DFT results

Bi2Te3 (R-3m) by MS2 (remark: doubtful: the gap is so narrow that the bands may be inverted) => direction-averaged hole mass m_h (harmonic mean) 0.055 m_0; vs experiment: hole mass = 0.21 m_e (300 K)
NbAl (P4/mmm) by SevenNet-l3i5 (machine-learned potential) => V/N 17 Å^3/atom
AuCu3-type ScIn3 (Pm-3m), -3.6% [111] uniaxial strain by PET-OMat-S (machine-learned potential) => lowest zone-centre optic mode frequency (negative when imaginary) 83.71 cm⁻¹
Ho4FeAs (P4/mcc) by GGA-PBE => lattice constant a 6.893 Å, unit-cell parameter c 6.141 Å
VTi2C2N (P-3m1) by TPSS => calculated band-gap energy 0.0 eV
Ge3C (P2/m) by SevenNet-l3i5 (machine-learned potential) => V/N 18 Å^3/atom
B13Si2 (R-3m) by GGA-PBE => second-order elastic constant C33 292.5 GPa, second-order elastic constant C44 89.57 GPa, ν_VRH 0.201, polycrystalline longitudinal sound velocity 11.24 km s⁻¹, transverse acoustic velocity v_T in polycrystalline form 6.871 km s⁻¹, elastic Debye temperature θ_D 1084 K
VMoAs2 (P-6m2) by GGA-PBE => calculated density 7.732 g/cc, ⟨d_NN⟩ 2.538 Å, lattice constant a 3.257 Å, unit-cell parameter c 13.87 Å, average nearest-neighbor distance at the 6-coordinate As site 2.558 Å
Pd2RuCoGe2 (P-6m2) by SevenNet-l3i5 (machine-learned potential) => enthalpy of formation -0.2 eV per atom
InAl2Sb3 (Cm) by GGA-PBE => total energy with respect to the Cm configuration with 50% unlike-atom pairs 7.317 meV per atom
CuGaSn (I4mm) by RPBE (remark: doubtful: it includes the strain energy of another functional's geometry) => enthalpy of formation 0.1 eV per atom
In3GaSe3S, two-dimensional structure, strained +1.5% along both in-plane axes by DFT-LDA => ionization potential (IP) 6.1 eV
ZrSi3O8 (C2/m) by rigid-ion Morse (force field) => V/N 9 Å^3/atom
SrFe2Bi2 (Pm) by GGA-PBE => enthalpy of formation 0.1 eV per atom
Pd by GFN1-xTB (tight binding) => V/N 16 Å^3/atom; vs experiment: volume = 14.71 Å³/atom (diffraction)
Zr3TiSi4 (Pm), -1% [010] uniaxial strain by GGA-PBEsol => V/N 17 Å^3/atom
GeSn5N8 (Pm) by GGA-PBE => calculated density 5.691 g/cc, ⟨d_NN⟩ 1.998 Å, lattice constant a 8.698 Å, lattice parameter b 3.408 Å, unit-cell parameter c 8.799 Å, cell angle beta (conventional cell) 119.5 °
Al2AsSb (P-4m2), (001) plane strained biaxially by +3%, remaining dimensions unchanged by GGA-PBEsol => lowest zone-centre optic mode frequency (negative when imaginary) 81.89 cm⁻¹
Fe3Si (Fm-3m) by PET-OMat-S (machine-learned potential) => polycrystalline longitudinal sound velocity 6.544 km s⁻¹, transverse acoustic velocity v_T in polycrystalline form 3.599 km s⁻¹, elastic Debye temperature θ_D 539.5 K; vs experiment: Debye temperature = 501 K (from elastic constants at 0 K)
anti-CdCl2-type Cs2O (R-3m) by MS2 => CBM effective mass 0.40 m_0
Ta2NbN3 (P-62m), biaxially strained by -0.5% in the (0001) plane by GGA-PBE => lattice constant a 5.088 Å, unit-cell parameter c 5.793 Å, calculated density 12.70 g/cc, ⟨d_NN⟩ 2.226 Å, minimum distance from Ta to its nearest neighbors 2.223 Å, largest Ta–ligand distance in the first coordination shell 2.232 Å
antiferrodistortive SrTiO3, +1% [001] uniaxial strain by PBEsol+U => energy relative to the unstrained structure 0.940 meV per atom, uniaxial tensile stress (negative in compression) 2.636 GPa
NaBiTi2O6 (P4/mmm) by GGA-PBE => enthalpy of formation -2.4 eV per atom
ZnTe by bond-order (force field) => V/N 27 Å^3/atom; vs experiment: volume = 28.08 Å³/atom (diffraction)
InGaSb2 (P3m1) by GGA-PBE => V/N 33 Å^3/atom
rock salt YBi by GGA-PBEsol => lattice constant a 6.236 Å, calculated density 8.158 g/cc, ⟨d_NN⟩ 3.118 Å; vs experiment: a = 6.256 Å (NaCl type)
CrTiHfN3 (P3m1), (0001) plane strained biaxially by +2%, remaining dimensions unchanged by GGA-PBE => DOS within ~0.2 eV of E_F 0.429 states/eV per atom, electron spin polarization in an energy window around E_F 4.05 %, highest spin moment of any atom 2.189 Bohr magnetons, average of the two in-plane principal stresses (tension taken as positive) 11.38 GPa
Co2Pt3Si10 (I4/mmm), under 6 GPa pressure by r²SCAN => V/N 14 Å^3/atom
CuBS2 (I-42d), (001) plane strained biaxially by +1%, remaining dimensions unchanged by MACE-MPA-0 (machine-learned potential) => energy relative to the unstrained structure 2.081 meV per atom, average of the two in-plane principal stresses (tension taken as positive) 2.283 GPa
CdSnO2, two-dimensional structure, constrained to the PbSnO2 lattice by HSE06@PBE => electron affinity (EA) 3.1 eV
Nb5Si3 (I4/mcm) by PET-OMat-S (machine-learned potential) => V/N 16 Å^3/atom; vs experiment: volume = 15.91 Å³/atom (diffraction)
Lu2Pd2Sn (P4/mbm) by PET-OMat-S (machine-learned potential) => lowest zone-centre optic mode frequency (negative when imaginary) 52.76 cm⁻¹